Simulation summary

r2SCAN run on copper zirconium selenide (Cu4ZrSe4) (I-42m), (101) facet (remark: perhaps lowered by a distortion) finished: surface formation energy = 0.58 J/m^2
r²SCAN+rVV10 run on Ti5Ni3 (P4/mmm) finished: density = 6.11 g/cm³, E_hull (compound itself excluded from the hull) = 24 meV per atom, E_coh = 5.20 eV/atom, Fermi-level density of states = 0.80 per eV per atom
the RPA on formation and cohesion (on r²SCAN's orbitals) run on Na6TeO6 (P21/c) finished: formation energy in the random phase approximation = -1.71 eV/atom, RPA atomization energy per atom = 3.47 eV/atom
r²SCAN+rVV10 run on orthorhombic SrH2 finished: average volume per atom = 14.6 Å^3/atom [experiment: volume 14.93 Å³/atom (293 K, diffraction)]